First-principles data

Crystal & Space group & Case & measured & Functional & Remark & Result \\
\hline
Ba3HfTi2O9 & No. 164 & - & - & PBEsol & - & theoretical lowest direct band-gap energy E_dir 2.296 eV \\
AlB2N3 & No. 8 & at 6 GPa & - & r2SCAN+rVV10 & - & V/N 9 Å3/atom \\
WMoC & No. 160 & - & - & LDA & - & density of states within about 0.2 eV of the Fermi energy 0.495 states/eV per atom; mean carrier speed at the Fermi energy 5.785 10⁵ m/s \\
InCuAl2O4 & No. 187 & - & - & PBE & - & a 2.912 Å; length of lattice vector c 12.21 Å; calculated density 5.490 g/cm^3; average nearest-neighbor distance 1.960 Å \\
C14 Laves phase TiFe2 & P63/mmc & -3% biaxial strain in the (0001) plane & TiFe2 (P63/mmc): ordered moment 1.4 μB (for Fe, the largest, on the 6h site, at 4 K) & PBEsol & - & density of states within about 0.4 eV of the Fermi energy 1.231 states/eV per atom; spin polarisation near the Fermi level -2.62 %; maximum site-projected spin moment 0.833 μ_B; energy relative to the unstrained structure 29.65 meV/atom; average of the two in-plane principal stresses (tension taken as positive) -13.83 GPa \\
Sr2HoMn3O7 & No. 47 & - & - & PBE+U & 4f levels left out & theoretical band gap on the k-point mesh, which may exceed the true gap (0 if below 0.1 eV) 0.00 eV \\
W6PtPd & No. 123 & - & - & PET-OMat-S (machine-learned potential) & - & C44 168.1 GPa \\
Hg3Cd3STe5 & No. 47 & at 3 GPa & - & PBE & - & density of states within about 0.4 eV of the Fermi energy 0.359 states/eV per atom \\
Mn3IrAl3Sn & P-6m2 & -2.4% biaxial strain in the (0001) plane & - & MACE-MPA-0 (machine-learned potential) & - & V/N 14 Å3/atom \\
YAP (YAlO3) & - & +2% uniaxial strain along [001] & - & PBEsol & - & largest Y–ligand distance in the first coordination shell 2.586 Å; average transverse strain -0.570 % \\
FeTaSe4 & - & ultrathin sheet, +1.2% uniaxial strain along a shortest lattice vector & - & PBE & - & theoretical VBM–CBM gap 0.0 eV \\
TaWC2 & P4/mmm & +0.75% biaxial strain in the (001) plane & - & RPBE & - & density of states within about 0.2 eV of the Fermi energy 0.401 states/eV per atom; mean carrier speed at the Fermi energy 8.378 10⁵ m/s \\
BN & P-6m2 & +1% biaxial strain in the (0001) plane & - & GFN1-xTB (tight binding) & doubtful & average electron effective mass 1.54 m_0 \\
WMoN2 & No. 164 & +3% uniaxial strain along [0001] & - & PET-OMat-S (machine-learned potential) & - & V/N 10 Å3/atom \\
ScPtSn2 & P4/mmm & - & - & MACE-MPA-0 (machine-learned potential) & - & C44 27.75 GPa; Voigt-Reuss-Hill Poisson ratio ν_VRH 0.394 \\
anatase-type SnO2 & - & - & SnO2 (P42/mnm): volume 11.92 Å³/atom (diffraction) & PBEsol & - & V/N 14 Å3/atom \\